Task: estimate the DFT (PBEsol) result for GaBPAs (space group R3m).
Answer: atomic volume 16.8 A^3/atom

Task: estimate the PET-OMat-S (machine-learned potential) result for NiIrMo$_2$Si$_2$ (space group F$\bar{4}$3m, cubic).
Answer: enthalpy of formation -0.09 eV per atom

Task: estimate the HISS result for Al2TaC2 (space group Immm).
Answer: atomic volume 11.7 A^3/atom

Q: What does r2SCAN meta-GGA give for Sn$_2$Fe$_3$ (space group R$\bar{3}$m, rhombohedral)?
A: The magnetic moment per atom is 1.38 Bohr magnetons per atom.
When it is measured, the net moment is 1.18 μB/atom (roughly, at 5 K).

Task: estimate the r2SCAN meta-GGA result for Ca5Pt4 (space group C2/m) (+0.75% biaxial strain in the (001) plane).
Answer: maximum first-shell bond length around calcium 3.269 angstrom and strain component in the direction normal to (001) -0.877 %

Q: What does MS2 give for ordered Mo$_{0.75}$W$_{0.25}$Te$_2$ (space group Imm2, orthorhombic) ((010) plane strained biaxially by -0.75%)?
A: The theoretical band gap is 0.84 eV.

Task: estimate the DFT (PBEsol) result for Co$_8$Fe (space group I4/mmm, tetragonal) (under uniaxial strain of +0.8% in the [100] direction).
Answer: atomic volume 10.5 A^3/atom

Q: What does HSEsol give for Cu$_2$Ag$_2$EuBaGe$_4$ (space group C222, orthorhombic)?
A: The average DOS within approximately ±0.2 eV of the Fermi level is 0.304 states/eV per atom, the spin polarization near the Fermi level is 2.35 % and the highest spin moment of any atom is 6.942 μB.

Task: estimate the DFT (PBEsol) result for Y3NiCd2 (space group P-3m1).
Answer: theoretical band gap 0.00 eV

Task: estimate the rVV10 result for C$_5$H$_5$FIN (space group P2$_1$/m, monoclinic).
Answer: atomic volume 13.4 A^3/atom

Task: estimate the SG4 result for ScB$_3$N$_4$ (space group P$\bar{4}$3m, cubic).
Answer: arithmetic mean of the Voigt and Reuss shear moduli 67.25 GPa, Young's modulus (Voigt–Reuss–Hill average) 186.5 GPa, second-order elastic constant C$_{11}$ 402.1 GPa, second-order elastic constant C$_{12}$ 211.5 GPa and second-order elastic constant C$_{44}$ 53.10 GPa

Q: What does DFT (PBEsol) give for ZnAu$_2$Sc$_3$ (space group P4/mmm, tetragonal)?
A: The atomic volume is 18.6 A^3/atom.

Task: estimate the rVV10 result for C$_{14}$H$_8$Hg$_2$I$_4$S$_6$ (space group P$\bar{1}$, triclinic) (remark: doubtful).
Answer: directionally averaged hole effective mass (harmonic mean) 1.620 mₑ

Q: What does SevenNet-l3i5 (machine-learned potential) give for PdPt$_2$Ta (space group Pmmn, orthorhombic)?
A: The atomic volume is 15.9 A^3/atom.

Q: What does PET-OMat-S+D3(BJ) (machine-learned potential) give for ordered Sb$_2$S$_{1.5}$Te$_{1.5}$ (space group Cm, monoclinic) (remark: without LO-TO splitting)?
A: The maximum zone-center phonon frequency (no LO-TO splitting) is 235 cm^-1.

Q: What does DFT (PBEsol) give for Cd5SnS5Te (space group P3m1)?
A: The enthalpy of formation is -0.41 eV per atom.

Task: estimate the LAK result for Ga$_2$Ti (space group Cmmm, orthorhombic).
Answer: average DOS within approximately ±0.2 eV of the Fermi level 0.373 states/eV per atom

Q: What does HSE06 hybrid DFT give for SnMg$_4$Se$_5$ (space group R$\bar{3}$m, rhombohedral)?
A: The theoretical minimum direct band gap is 2.003 eV.

Task: estimate the DFT (PBEsol) result for PdPtSb$_4$ (space group Fd$\bar{3}$m, cubic).
Answer: average DOS within approximately ±0.4 eV of the Fermi level 0.338 states/eV per atom and configurational energy (P4/mmm ordering taken as zero) 0.754 meV/atom

Task: estimate the MS-PBEl result for Ca2N2S (space group C2/c) (at 2 GPa).
Answer: average DOS within approximately ±0.2 eV of the Fermi level 0.466 states/eV per atom

Q: What does DFT-LDA give for MoSnS$_2$Te$_2$ (space group P$\bar{6}$m2, hexagonal)?
A: The atomic volume is 22.0 A^3/atom.

Q: What does SCAN+rVV10 give for YWF6 (space group Fm-3m) (+1% biaxial strain in the (001) plane, other dimensions held)?
A: The average DOS within approximately ±0.2 eV of the Fermi level is 1.731 states/eV per atom.

Task: estimate the HSE06 hybrid DFT result for Pd$_2$LaIn (space group R$\bar{3}$m, rhombohedral).
Answer: theoretical band gap 0.00 eV

Task: estimate the DFT (PBEsol) result for Ta2NbWSe8 (space group Pmm2).
Answer: average DOS within approximately ±0.4 eV of the Fermi level 0.588 states/eV per atom

Q: What does HSE06 hybrid DFT give for CdAuKS$_2$ (space group P2/c, monoclinic) (constrained to the KAuCdSe$_2$ lattice)?
A: The theoretical minimum direct band gap is 3.298 eV.

Q: What does r2SCAN meta-GGA give for NiFeCu$_2$Zr$_8$ (space group P422, tetragonal)?
A: The average DOS within approximately ±0.4 eV of the Fermi level is 1.166 states/eV per atom.

Q: What does r2SCAN meta-GGA give for YPt2Sb (space group P63/mmc)?
A: The average DOS within approximately ±0.2 eV of the Fermi level is 0.653 states/eV per atom.

Task: estimate the r2SCAN meta-GGA result for Ga$_2$CuIr$_2$CrMn$_2$ (space group P$\bar{4}$m2, tetragonal).
Answer: magnetic moment per atom 1.37 Bohr magnetons per atom

Q: What does BEEF-vdW give for SnNbTi$_2$S$_8$ (space group P2/m, monoclinic)?
A: The average DOS within approximately ±0.4 eV of the Fermi level is 0.356 states/eV per atom.

Task: estimate the HSE06 hybrid DFT result for Ti3VMo4Pd4 (space group I4mm).
Answer: average DOS within approximately ±0.4 eV of the Fermi level 0.474 states/eV per atom

Task: estimate the r2SCAN+D3(BJ) result for Ag$_2$O (space group R$\bar{3}$m, rhombohedral).
Answer: average DOS within approximately ±0.2 eV of the Fermi level 0.671 states/eV per atom

Q: What does DFT-LDA give for BiPbPO$_6$ (space group P312, trigonal)?
A: The softest optical mode frequency at q = 0 (negative if unstable) is 69.44 cm^-1.